How well do first-principles methods describe BaAg2Ge2 (I4/mmm)?

Volume. Calculations give 23.51 Å³/atom with PBE, 22.13 Å³/atom with PET-OMAD-S (machine-learned potential), 22.9 Å³/atom with optB86b-vdW, 23.15 Å³/atom with HSE06, 22.25 Å³/atom with WC, 23.66 Å³/atom with PET-OMat-S (machine-learned potential), 22.58 Å³/atom with r²SCAN+rVV10, 22.12 Å³/atom with PBEsol, 21.37 Å³/atom with LDA, 22.97 Å³/atom with r²SCAN+SOC, 22.84 Å³/atom with PET-MAD-S 1.6 (machine-learned potential), 23.24 Å³/atom with r²SCAN-L, 23.77 Å³/atom with SevenNet-l3i5 (machine-learned potential) and 22.99 Å³/atom with r²SCAN. Experiment gives 22.42 Å³/atom (diffraction).

Lattice constant a. Calculations give 4.627 Å with r²SCAN and 4.562 Å with PBEsol. Experiment gives 4.58 Å (diffraction).

Lattice constant c. Calculations give 10.59 Å with PBEsol and 10.72 Å with r²SCAN. Experiment gives 10.69 Å (diffraction).